DFT results

Within HSE06 hybrid DFT, Sn2Si2CGe3 in Amm2 (at 4 GPa) is found to have a minimum optical phonon frequency ω_min at the Γ point (imaginary modes negative) of 43.19 1/cm. Within HSE06 hybrid DFT, tetragonal ordered In₀.₈Ga₀.₂N in I-4, No. 82 is found to have a calculated energy gap of 0.90 eV. In the lab, In0.8Ga0.2N (alloy, P63mc) shows a band gap of 0.98 eV (film, 10 K, photoluminescence). tetragonal cadmium lead sulfide CdPbS₂ in P4/mmm, No. 123 was studied in HSE06 hybrid DFT (remark: without LO-TO splitting), where its highest Γ-point phonon frequency equals 172 1/cm. SnGe2O6 in P-31m was studied in WC, where its enthalpy of formation equals -1.67 eV per atom.